Na2MgSn (space group P63/mmc) / WC / volume: 27.7 Å³/atom; vs experiment: volume 27.85 Å³/atom (293 K, diffraction)
HfZr3O8 (space group Pmm2) / PET-OMat-S (machine-learned potential) (remark: without LO-TO splitting) / highest zone-center phonon frequency: 685 cm-1
SnPbO2 (space group P4/nmm) / rev-vdW-DF2 / density: 7.697 g/cm³ / mean distance to the nearest neighbour: 2.279 Å / lattice constant a: 3.928 Å / lattice constant c: 10.01 Å / mean distance from the Pb site to its 4 nearest neighbours: 2.321 Å
Pt3Pd5Ge8 (space group Pm), -0.5% biaxial strain in the (100) plane / PBE / volume: 16.7 Å³/atom
TiWO5 (space group I4mm) / PET-MAD-S 1.6 (machine-learned potential) / volume: 17.2 Å³/atom
In2Ga3AlSb6 (space group P3m1) / PBE+D3(BJ) (remark: without LO-TO splitting) / highest zone-center phonon frequency: 322 cm-1
ZnSn3O4 (space group P4mm) / LDA / calculated smallest direct gap: 1.620 eV
SrNbO3 (space group Cmcm) / MACE-MPA-0 (machine-learned potential) / volume: 13.2 Å³/atom; vs experiment: SrNbO3 (Pnma): volume 13.07 Å³/atom (diffraction)
BST 50/50 (space group I4mm), sheared by +3.6% between the [100] and [001] axes / PBEsol (remark: doubtful: the cells may differ in a second way, such as a distortion that only some of them made, so their differences needn't come from the stated change) / mean electron effective mass: 0.64 m_e
LiCuS (space group F-43m) / PBEsol / lowest optical phonon at the zone centre (negative if imaginary): 168.2 cm⁻¹
cubic perovskite PbSnO3 (space group Pm-3m) / GW (G0W0 from PBE) / calculated smallest direct gap: 3.700 eV; vs experiment: PbSnO3 (Fd-3m): band gap 2.8 eV (powder, UV-vis diffuse reflectance)
GeSn3O8 (space group P-4m2) / TPSS (remark: doubtful: it includes the strain energy of another functional's geometry) / formation energy: -1.68 eV/atom
Ga5AlAs6 (space group Cm), (001) biaxial strain, ε = +0.5% / mBJ / calculated smallest direct gap: 1.502 eV
SrCaHf2O6 (space group Pmm2) / PBEsol / mean electron effective mass: 0.74 m_e
Ta7NbC2N2 (space group Pm), (010) biaxial strain, ε = -2.4% / LDA / calculated band gap: 0.00 eV
NaLaTa2O6 (space group P4/mmm) / PBEsol / density of states within about 0.2 eV of the Fermi level: 0.270 states/eV per atom
α-quartz silicon dioxide, (0001) biaxial strain, ε = -0.5% / r2SCAN / lattice constant a: 4.900 Å / lattice constant c: 5.430 Å / density: 2.651 g/cm³ / mean distance to the nearest neighbour: 1.612 Å / shortest distance from O to its first shell of neighbours: 1.612 Å / longest distance from O to its first shell of neighbours: 1.617 Å; vs experiment: unstrained SiO2 (α-quartz, P3121): a = 4.91, c = 5.371 Å (polycrystal, natural mineral in ore, XRD Rietveld refinement); unstrained SiO2 (β-quartz (low-temperature, trigonal), P3121): density 2.65 g/cm³ (298 K)
MgHgZn3Te5 (space group R3m) / PBE+D3 / formation energy: -0.43 eV/atom
BaPbHf2O6 (space group I-42m) / PBE / volume: 14.5 Å³/atom
Ga2PBr (space group R3m) / rev-vdW-DF2 / hole mass (harmonic mean over directions): 0.609 m_e
Pd3Ni3GeSi2 (space group P-6), at 12 GPa / SevenNet-l3i5 (machine-learned potential) / volume: 12.4 Å³/atom
LiP2VSe6 (space group C2) / rSCAN / largest spin moment on one atom: 1.852 μB
Fe2Co2PtNi7 (space group Pmm2), (001) biaxial strain, ε = +4.5% / PET-OMat-S (machine-learned potential) / energy relative to the unstrained cell: 26.58 meV/atom / mean in-plane stress, positive in tension: 7.425 GPa
Pd5NiGe3 (space group Amm2) / r2SCAN / longest distance from Ni to its first shell of neighbours: 2.387 Å